Calculated properties

PBEsol run on CuMgPd2 in C2/m, Cu-site Li, on 1 of 8 sublattice sites finished: change in average atomic volume = -0.055 %
LDA run on TaMoS4 in R3m, Sb substituting for Ta, 1 in 4 (remark: doubtful: it includes the strain energy of another functional's geometry) finished: substitutional energy = 5.3 eV
r2SCAN run on Au4GaSb2Sn in I4/mmm, (100) face, 5.6 Å slab finished: mean NN distance = 2.708 Å, vertical distance between the film's topmost and bottommost nuclei = 2.997 Å, minimum nearest-neighbour distance = 2.634 Å
PBEsol run on N8Ti3Zr5 in P2/m, neutral antisite Zr on the Ti sublattice (site 2 of 3), vs. pure elements, 32 atoms/cell finished: formation enthalpy = 0.0 eV
DD-RSH-CAM run on Ag4MoWO8 in F-43m finished: theoretical Eg = 4.6 eV
optB86b-vdW run on Al2In2N5Sc in Cm (remark: doubtful) finished: reciprocal of the direction-averaged inverse hole effective mass = 1.463 m_e
PET-OMat-S (machine-learned potential) run on HfTe6TiZr in P3m1, Hf-site Y, on 1 of 4 sublattice sites (remark: doubtful: it includes the strain energy of another functional's geometry) finished: substitutional energy = -0.6 eV
PBEsol run on CrF4Sr in I4/mcm, neutral Sr self-interstitial, calculated in a cell of 24 atoms (remark: doubtful: two programs disagree under PBEsol) finished: largest on-site spin moment = 4.112 μB
PBEsol run on C4HfNb2V in I4/mmm, (100) face, 4.4 Å slab finished: E_surf = 1.8 J/m²
PBEsol+SOC run on Ba3Hf2O7 in I4/mmm, Hf-site vanadium, on 1 of 4 sublattice sites finished: largest on-site spin moment = 0.925 μB, largest single-atom μ_orb (magnitude) = 0.035 μB
LDA run on InGa2P3 in C2/m, (100) surface, 11.9 Å film (remark: doubtful: it includes the strain energy of another functional's geometry) finished: E_surf = 0.9 J/m²
HSE06 run on rock-salt indium(III) phosphide in Fm-3m finished: volume per atom = 21 Å^3/atom [lab value: InP (F-43m): volume = 25.41 Å³/atom (diffraction)]
PET-OMat-S (machine-learned potential) run on CoNi5 in P-6m2, (11-20) face, 4.9 Å slab finished: E_surf = 2.4 J/m²
HISS run on LuCuSrSe3 in Cmcm finished: theoretical Eg = 2.3 eV
PBEsol run on Ga5AlN6 in Pmm2, Hg substituting for Ga (site 1 of 3), 1 in 20 (remark: doubtful: the moment doesn't fit the electron count, so bands are partly filled on this k-mesh) finished: theoretical largest eigenvalue gap in the neighborhood of the Fermi level = 1.466 eV, theoretical HOMO-LUMO energy gap ΔEHL = 0.000 eV
r2SCAN run on MoN3Ta2 in P-6m2, N-site As (next to 6 Ta), on 1 of 12 sublattice sites finished: cell length a = 2.976 Å, c = 8.706 Å, ⟨dNN⟩ (dopant site, 6-fold coordination) = 2.384 Å, change in average atomic volume = 5.385 %
HLE16 run on AlAs2In in P3m1, (11-20) face, 8.3 Å slab finished: E_vac − E_CBM = 4.6 eV
HSE06 run on AlGaIn2Sb4 in P-4m2, Ga-site Si, on 1 of 4 sublattice sites finished: theoretical largest eigenvalue gap in the neighborhood of the Fermi level = 0.360 eV, theoretical HOMO-LUMO energy gap ΔEHL = 0.000 eV
WC run on CuNb6Ni in I4/mmm, (100) face, 6.9 Å slab (remark: doubtful: it includes the strain energy of another functional's geometry) finished: E_surf = 2.5 J/m²
HSE06 run on Nb2CuAl3 in P63/mmc, (10-10) surface, 4.4 Å film (remark: doubtful: it includes the strain energy of another functional's geometry) finished: E_surf = 2.3 J/m²
PBEsol run on Ag2AuSn in I-4m2, Au-site Cd, on 1 of 8 sublattice sites finished: N(E) within ~0.4 eV of EF = 0.316 states/eV per atom
LDA (VWN) run on Mo9NiSi6 in C2, neutral antisite Si on the Mo sublattice (15-fold site), calculated in a cell of 32 atoms finished: N(E) within ~0.4 eV of EF = 0.630 states/eV per atom
PBEsol run on AgF2Ni in R-3m, (11-20) face, 4.4 Å slab finished: total magnetic moment per atom = 0.4 μB per atom
HSE06 run on Ti3V in Cmcm (remark: doubtful: it includes the strain energy of another functional's geometry) finished: ΔHf = 0.1 eV atom⁻¹